Crystal; Space group; System; Theory; Remark; Result; expt.
monoclinic HfO2; P21/c; (001) surface, 5.2 Å film; RPBE; doubtful: it includes the strain energy of another functional's geometry; surface formation energy 0.97 J/m²; -
SnPtSe₃S; -; two-dimensional (2D) nanosheet; HSE06; -; E_vac − E_CBM 4.55 eV; -
HfReSi; P6̄2m, no. 189; Ga at the Si position (9-fold site), with 16.7% gallium; AM05; -; N(E) within ~0.4 eV of EF 0.409 states/eV per atom; -
Mg₂CdZn₃O₆; Pmmm, no. 47; -; MACE-MPA-0 (machine-learned potential); -; mean atomic volume 10.7 Å3/atom; -
CoFe; -; (001) film, about 8 Å thick ({110} on the underlying cubic axes); revPBE; -; "N(E) within ~0.2 eV of EF 1.250 states/eV per atom; spin polarisation of the electronic states near the Fermi level -70.45 %; largest local spin magnetic moment μ_spin 2.632 μ_B"; -
ZrSnS2Se2; Pm; I substituting for Se (next to 2 Sn and 1 Zr), 1 in 8; PBE+D3(BJ); -; "lattice constant a 6.043 Å; cell parameter along the b axis 3.715 Å; c 6.613 Å; mean dopant-site bond length (CN = 3) 3.020 Å; lattice volume change on a per-atom basis 3.752 %"; -
tungsten disulfide (WS₂); -; neutral antisite S on the W sublattice in a sheet, 36-site supercell, μ_W at the W-rich limit; PBE; -; ΔEf 7.23 eV; -
Pt₃PdBi₃Sb₅; P1, no. 1; -; PBE; -; mean atomic volume 24.6 Å3/atom; -
CuAl4; -; (001) film, about 12 Å thick ({311} on the underlying cubic axes), with Sn for the outermost Al; PBEsol; doubtful; N(E) within ~0.2 eV of EF 0.303 states/eV per atom; -
titanium monosilicide (TiSi); Cmmm, no. 65; (100) surface plane, slab thickness = 10.8 Å; PBE; doubtful; N(E) within ~0.2 eV of EF 0.639 states/eV per atom; -
delta-MoN; P63mc; Sn substituting for Mo (site 2 of 2), 1 in 16; r2SCAN+rVV10; -; N(E) within ~0.4 eV of EF 0.416 states/eV per atom; -
PtNiAl₂; Pmmm, no. 47; (110) surface plane, slab thickness = 6.4 Å; LDA (VWN); doubtful; N(E) within ~0.2 eV of EF 0.479 states/eV per atom; -
2H-aluminum nitride; -; (101̄0) surface plane, slab thickness = 13.5 Å; PBE+D3(BJ); doubtful: it includes the strain energy of another functional's geometry; surface formation energy 2.59 J/m²; -
chalcopyrite magnesium silicon arsenide; -; (110) surface plane, slab thickness = 10.5 Å; HSEsol; -; computed direct gap Eg,dir 1.544 eV; bulk MgSiAs2 (I-42d): band gap = 1.83 eV
HfZrTiN₃; P3m1, no. 156; neutral missing Ti atom, 24-atom host supercell, chemical potentials taken from the elemental phases; SevenNet-l3i5 (machine-learned potential); -; ΔEf 3.35 eV; -
strontium chloride (SrCl₂); Pnnm, no. 58; -; PBE; doubtful: it includes the strain energy of another functional's geometry; formation energy -2.51 eV per atom; SrCl2 (Fm-3m): formation enthalpy = -828.4 kJ/mol (298 K)
zinc-blende gallium antimonide; F4̄3m, no. 216; (110) surface plane, slab thickness = 4.4 Å; LDA; -; ionisation energy 5.05 eV; ionisation energy = 4.91 eV ((110) face)
PbCd₂S₃; Imm2, no. 44; (100) surface plane, slab thickness = 8.4 Å; PBEsol; -; computed E_gap 1.74 eV; -
r-BN; R3m; sheet, 1 layer; PBE0@PBE; -; ionisation energy 7.00 eV; -
VSn₄S₁₀; C2/m, no. 12; two-dimensional (2D) nanosheet, 1-layer; PET-OMat-S+D3(BJ) (machine-learned potential); -; cleavage energy 0.34 J/m²; -
MgZn₃S₃Se; R3m, no. 160; (112̄0) surface plane, slab thickness = 5.9 Å; PET-OMAD-S (machine-learned potential); -; surface formation energy 0.49 J/m²; -
AgCuIn₄; I422, no. 97; (100) surface plane, slab thickness = 10.3 Å; PBE; -; "average distance from each atom to its closest neighbor 2.778 Å; separation of the film's two opposite outermost atomic planes 8.807 Å; shortest interatomic distance 2.736 Å"; -
InP; -; (110) film, about 8 Å thick, with Bi for the outermost P; HSE06; doubtful: the step to a band edge, which was taken from another method's bands, may not hold here; E_vac − E_CBM 3.21 eV; -
TiMoSi₄; F222, no. 22; -; PBE; -; N(E) within ~0.2 eV of EF 0.362 states/eV per atom; -